Simulation summary

Compound; Symmetry; Case; Method; Remark; Result; measured
CaIn2O4; Cmcm, No. 63; on the lattice of CaSc2O4; r2SCAN; -; "average nearest-neighbor distance ⟨d_NN⟩ 2.132 angstrom; mean distance between the indium site and the 6 closest atoms 2.161 angstrom"; -
Al4BN5; R3m, No. 160; -; SevenNet-0 (machine-learned potential); -; cell volume per atom 10 A^3/atom; -
InSn; P4/mmm, No. 123; at 1 GPa; PBEsol; -; "lattice parameter along the a axis 3.164 angstrom; cell length c 5.118 angstrom; ρ_calc 7.569 g/cm3; average nearest-neighbor distance ⟨d_NN⟩ 3.164 angstrom; shortest center-to-vertex distance in the Sn coordination polyhedron 3.164 angstrom; longest Sn–neighbour distance in the first coordination sphere 3.399 angstrom"; -
rock-salt HfN; Fm-3m; +1.8% shear strain between [001] and [110]; HSE06; -; "near-Fermi-level density of states (DOS, window half-width ≈ 0.2 eV) 0.263 states/eV per atom; mean magnitude of the group velocity on the Fermi surface 12.36 10⁵ m/s; strain energy E_s 1.184 meV/atom; shear stress τ 2.069 GPa"; -
Zr2RuSi2; Immm, No. 71; -0.5% uniaxial strain along [001]; r2SCAN; -; "near-Fermi-level density of states (DOS, window half-width ≈ 0.2 eV) 0.518 states/eV per atom; strain energy E_s 0.370 meV/atom; uniaxial stress (tension positive) -1.449 GPa"; -
tetradymite-type Bi2Te2Se; R-3m, No. 166; -1.5% uniaxial strain along [1-100]; HSE06+D3(BJ); -; cell volume per atom 30 A^3/atom; -
Al4N3P; P3m1; on the lattice of Ga4N3P; HSE06; -; min. optical phonon freq. at Γ (imag. as negative) 114.5 cm^-1; -
Sc5YO9; P3m1; -; evGW0@r2SCAN; -; theoretical bandgap energy 5.7 eV; -
Hf2OS; P6_3/mmc, No. 194; on the lattice of Hf2CS; r2SCAN; -; near-Fermi-level density of states (DOS, window half-width ≈ 0.2 eV) 0.796 states/eV per atom; -
KAlO2; I-42d, No. 122; -; PBEsol; -; E_form -2.6 eV per atom; KAlO2 (Pbca): formation enthalpy -1141 kJ/mol (298 K)
TiMo2Mn; F-43m, No. 216; on the lattice of WMo2Mn; HSE06; without LO-TO splitting; highest Γ-point phonon frequency 290 cm^-1; -
NaKTa2S4; P-3m1; -; HSE06; -; theoretical bandgap energy 1.2 eV; -
tetragonal InTe; -; -; r2SCAN; -; E_form -0.4 eV per atom; formation enthalpy -17.2 kcal/mol (298 K)
NbVO5; Pmn2_1, No. 31; +1.6% biaxial strain in the (001) plane; r2SCAN; -; cell volume per atom 13 A^3/atom; -
V8CrW3; C2/m, No. 12; -; r2SCAN; -; bulk modulus B_0 229 GPa; -
Ni2CuAl; I4/mmm, No. 139; -0.5% biaxial strain in the (001) plane; PBEsol; -; min. optical phonon freq. at Γ (imag. as negative) 198.5 cm^-1; -
LaSc2Ga3; P4/mmm, No. 123; +1.6% biaxial strain in the (001) plane; vdW-DF-cx; -; cell volume per atom 21 A^3/atom; -
InCdBiCl6; P312, No. 149; -; r2SCAN; -; conduction-band effective mass 1.05 m₀; -
Y2MnFe3Al4C2; Fmmm, No. 69; -; HSE06; -; E_form 0.1 eV per atom; -
TiZrSSe3; P3m1, No. 156; -; BEEF-vdW; -; E_form -1.3 eV per atom; -
TaTi5C6; P-3m1, No. 164; -; HSE06; -; near-Fermi-level density of states (DOS, window half-width ≈ 0.4 eV) 0.156 states/eV per atom; -
Ag2GaBO4; I-4, No. 82; -0.75% biaxial strain in the (001) plane; HSE06; -; "theoretical direct gap E_g,dir 2.470 eV; strain energy E_s 0.522 meV/atom; ⟨σ_∥⟩ (tension positive) -1.000 GPa"; -
NbRu2Al; Fm-3m, No. 225; +1% uniaxial strain along [111]; PBEsol; -; "near-Fermi-level density of states (DOS, window half-width ≈ 0.2 eV) 0.079 states/eV per atom; strain energy E_s 1.314 meV/atom; uniaxial stress (tension positive) 2.958 GPa"; -
Cu5InTe; P4/mmm, No. 123; on the lattice of Ni5InTe; PBEsol; -; ρ(300 K) 10 μΩ cm; -
Ba2RuH6; Fm-3m, No. 225; -; PBEsol; -; cell volume per atom 14 A^3/atom; -
CdZnSe2; I-42d, No. 122; -; PBEsol; -; theoretical bandgap energy 0.8 eV; CdZnSe2 (alloy, F-43m): band gap 2.1 eV (experimental value quoted from Adachi's 2009 compilation)
TlVF6; R-3m, No. 166; -; PBEsol; -; conduction-band effective mass 2.73 m₀; -
CdBe4S2Se3; Imm2, No. 44; +1.5% uniaxial strain along [010]; PBEsol; without LO-TO splitting; highest Γ-point phonon frequency 590 cm^-1; -
CdGe2Cl6; C2/m, No. 12; -; LDA; -; conduction-band effective mass 0.66 m₀; -
BaCaIr2N2; P-4m2, No. 115; -; PET-MAD-S 1.6 (machine-learned potential); -; bulk modulus B_0 114 GPa; -
Mg3Hg3Zn2O8; P4mm, No. 99; -; r2SCAN; -; theoretical bandgap energy 0.0 eV; -
KClF6; R-3, No. 148; +2.25% uniaxial strain along [11-20], other dimensions held; r2SCAN; without LO-TO splitting; highest Γ-point phonon frequency 574 cm^-1; -